Simulation summary

rhombohedral Pb₃CdS₄ [#166] by PET-OMAD-S (machine-learned potential) => elastic constant C44 34.56 GPa, Poisson's ratio (Hill average) 0.325, longitudinal speed of sound in a polycrystal 3.497 km/s, transverse speed of sound in a polycrystal 1.779 km/s, elastic Debye temperature 205.5 K
tetragonal TiMoCu₂ [#99] by PBEsol (remark: without LO-TO splitting) => highest zone-center phonon 245 cm⁻¹
rhombohedral BaTiF₆ [#166], at the lattice parameters of BaGeF₆ by B3LYP => calculated smallest direct gap 6.867 eV
cubic Ba₂CdWO₆ [#225], at the lattice parameters of Ba₂MgWO₆ by PBE0@PBE => calculated band gap 5.32 eV
CaO by PBEsol => electron effective mass 0.55 electron masses; vs observed: CaO (phase not stated): electron mass 0.5 m_e (700 K, Hall mobility)
trigonal Nb₂C [#164], under 12 GPa pressure by r²SCAN => density of states within about 0.2 eV of the Fermi level 0.356 states/eV per atom, mean Fermi velocity 3.476 10⁵ m/s, Drude plasma energy (mean over directions) 3.304 eV, Drude plasma energy (in the basal plane) 3.231 eV, Drude plasma energy (along c) 3.445 eV, resistivity times mean free path, ρλ (mean over directions) 22.76 10⁻¹⁶ Ω m²
GaAs, under 2 GPa pressure by bond-order (force field) => volume 22.1 Å³ per atom; vs observed: GaAs (F-43m) at ambient pressure: volume 22.59 Å³/atom (diffraction)
B1 CaSe, ε_biax = +2.4% in the (001) plane, all other strains zero by LDA => calculated smallest direct gap 2.818 eV; vs observed: unstrained CaSe (Fm-3m): smallest direct gap 4.9 eV (at an unstated temperature)
Sc3AlN4 [R-3m] by PBEsol => lowest optical phonon at the zone centre (negative if imaginary) 150.9 cm⁻¹, mean lattice thermal conductivity at 300 K 21.05 W/(m K), lattice thermal conductivity across the c axis at 300 K 21.98 W/(m K), lattice thermal conductivity along the c axis at 300 K 19.19 W/(m K), mean lattice thermal conductivity at 300 K with a single isotope of each element 21.06 W/(m K)
CsCl-type MgPd [#221] by r²SCAN => volume 15.8 Å³ per atom; vs observed: volume 15.78 Å³/atom (diffraction)
tetragonal AlBAs₂ [#115] by PBE+D3(BJ) => calculated band gap 0.70 eV
β-cristobalite SiO₂ [#122] by PET-OMAD-S (machine-learned potential) (remark: without LO-TO splitting) => highest zone-center phonon 1091 cm⁻¹; vs observed: SiO2 (P42/mnm): highest zone-centre phonon 966.2 cm⁻¹ (Raman)
fluorite CdF₂ [#225] by PET-OMAD-S (machine-learned potential) => volume 13.1 Å³ per atom; vs observed: volume 13.03 Å³/atom (diffraction)
tetragonal ZrO₂ [#137], +3% uniaxial strain parallel to [110] by GW (G0W0@LDA) => calculated band gap 5.42 eV; vs observed: unstrained ZrO2 (tetragonal, P42/nmc): band gap 5.8 eV
hexagonal RbO [#194] by PBEsol => density 4.122 g/cm³, mean distance to the nearest neighbour 2.198 Å, lattice constant a 4.520 Å, lattice constant c 9.240 Å, mean distance from the Rb site to its 6 nearest neighbours 2.877 Å; vs observed: RbO (orthorhombic, Immm): density 3.8 g/cm³ (298 K)
NaCl-type HfC, under 8 GPa pressure by PBEsol => lattice constant a 4.560 Å, density 13.35 g/cm³, mean distance to the nearest neighbour 2.280 Å, shortest distance from C to its first shell of neighbours 2.280 Å, longest distance from C to its first shell of neighbours 2.280 Å, change in volume -2.911 %; vs observed: HfC (Fm-3m) at ambient pressure: a = 4.638 Å; HfC (cubic, Fm-3m) at ambient pressure: density 12.76 g/cm³ (theoretical density)